Simulation summary

| Compound | Space group | Case | Method | Remark | Result | measured |
|---|---|---|---|---|---|---|
| wurtzite InN | - | - | r2SCAN+D3(BJ) | - | mean atomic volume 15.4 Å3/atom | volume 15.39 Å³/atom (diffraction) |
| alpha-CaF$_{2}$ | - | - | PBE | - | mean atomic volume 14.0 Å3/atom | volume 13.58 Å³/atom (diffraction) |
| MoSTe | R3m | -1.5% equibiaxial strain in (0001) | PBE0 | - | calculated lowest direct bandgap 2.412 eV | - |
| Li5SbO5 | C2/m | - | PBE | doubtful | directionally averaged hole effective mass (harmonic mean) 1.418 m0 | - |
| orthorhombic MgSiN$_{2}$ | Pna2$_{1}$ | +1.2% equibiaxial strain in (010) | PBE | - | mean atomic volume 11.1 Å3/atom | - |
| SnPbLa$_{2}$S$_{6}$ | P2$_{1}$/c | -3.6% axial strain in the [100] direction | RPBE | - | calculated E$_{gap}$ 0.00 eV | - |
| ordered InP$_{0.25}$As$_{0.75}$ | P$\bar{4}$m2 | - | PET-OMat-S (machine-learned potential) | - | mean atomic volume 28.8 Å3/atom | - |
| hcp Ag | - | - | r2SCAN | - | electronic DOS in a window of about ±0.2 eV centered on the Fermi energy 0.266 states/eV per atom; average band velocity magnitude at E$_{F}$ 14.23 10⁵ m/s | - |
| MgGeSi$_{2}$N$_{4}$ | I$\bar{4}$ | - | PET-MAD-S 1.6 (machine-learned potential) | - | lowest optical-branch frequency at the BZ center (negative for an imaginary mode) 45.63 cm^-1 | - |
| Zr$_{2}$LaNaO$_{6}$ | Amm2 | - | r2SCAN | - | mean atomic volume 14.1 Å3/atom | - |
| Zn2SeTe | P3m1 | +4.5% shear strain between [11-20] and [1-100] | PBE | - | nearest-neighbor distance averaged over all atoms 2.529 angstrom; shortest Se–neighbor distance in the first coordination shell 2.485 angstrom; maximum first-shell bond length around selenium 2.572 angstrom | - |
| Na$_{3}$SbO$_{4}$ | P$\bar{4}$3n | -2% equibiaxial strain in (111) | PW91 | - | directionally averaged hole effective mass (harmonic mean) 3.077 m0; strain energy per atom 1.444 meV per atom; average in-plane stress (σ$_{xx}$ + σ$_{yy}$)/2 (tensile > 0) -0.719 GPa | - |
| ordered MoSe$_{1.5}$Te$_{0.5}$ | P3m1 | P3m1 ordering, 24% unlike pairs | LDA | - | calculated E$_{gap}$ 0.53 eV | MoSe1.5Te0.5 (alloy, P63/mmc): optical gap 1.42 eV (1 layer, photoluminescence peak) |
| InCuO$_{2}$ | P6$_{3}$/mmc | - | LDA | - | mean atomic volume 13.1 Å3/atom | InCuO2 (R-3m): volume 13.60 Å³/atom (diffraction) |
| Zn2HfSnO6 | #146 | +1.6% biaxial strain in the (11-20) plane | PBE | - | CBM effective mass 0.28 m0 | - |
| PbMg$_{2}$P$_{2}$ | P$\bar{4}$m2 | - | PBE | without LO-TO splitting | highest-frequency Γ mode without LO–TO splitting 256 cm^-1 | - |